Calculated properties

crystal, symmetry, system, method, calculated band gap [eV], experimental value
Y2IrTaO7, Imma, -, DD-RSH-CAM with spin-orbit coupling, 2.44, -
HgZnSnO4, #91, -, HSE, 1.78, -
BiGaGe10O24, #35, -, HSE, 1.99, -
Tl3Ga5O12, #7, -, HSE, 2.03, -
Ba2BN2F, Pnma, -, HSE, 3.69, -
ScAlO3, #194, -, DD-RSH-CAM, 7.58, -
LaRuSiO, #129, -, GGA-PBEsol, 0.00, -
W6RuC7, #194, -, r²SCAN, 0.00, -
rutile GeO2, P42/mnm, -, G0W0 with spin-orbit coupling, 4.40, "band gap = 4.68 eV (rutile, 10 K, optical absorption)"
CsK2YNb2O8, #147, -, QSGW, 8.55, -
Mn3Fe3Co2Ni4, #25, -, r²SCAN, 0.00, -
MgAl2Te4, #227, -, HSE, 1.28, -
Sc5Zr4N10, #12, -, r²SCAN, 0.00, -
V2ReCo, #131, -, r²SCAN, 0.00, -
chalcopyrite BeGeN2, -, -, HSE, 4.45, "BeGeN2 (Pmc21): band gap = 4.9 eV (powder, diffuse reflectance)"
CaPdO3, #62, -, HSE, 1.56, -
Hf2IrZn, #225, -, r²SCAN, 0.00, -
Zn5Si2O8(O2), P42/ncm, -, r²SCAN, 1.70, -
double perovskite NaCa2IO6, -, -, G0W0 with spin-orbit coupling, 5.79, -
NaSi5N7, P63mc, -, r²SCAN, 1.10, -
YHSe, #194, -, HSE, 2.73, -
SrGe2As2, #105, -, HSE, 0.54, -
LaIrSiO, #129, -, r²SCAN, 0.00, -
Zn2GaTaN4, I-42m, -, r²SCAN, 2.63, -
CuAl2SiBS7, #144, -, r²SCAN, 2.03, -
Mn4Fe10AlB4, P-42m, -, r²SCAN, 0.00, -
B6P, #166, -, DD-r²SCANH, 3.37, "band gap = 3.3 eV (boron carbide type, 300 K, indirect, E perpendicular to c, optical absorption)"
Ca4Bi2O9, #165, start: HSE06, G₀W₀@HSE06 with spin-orbit coupling, 4.13, -
Sr5Cd3Sb3F7, #143, -, r²SCAN+rVV10, 0.87, -
Tl2Ge2O7, #74, -, r²SCAN, 0.21, -
Ruddlesden-Popper Ba2SnO4, -, -, HSE, 4.37, -
Th3SnO4, #123, -, GGA-PBEsol, 0.00, -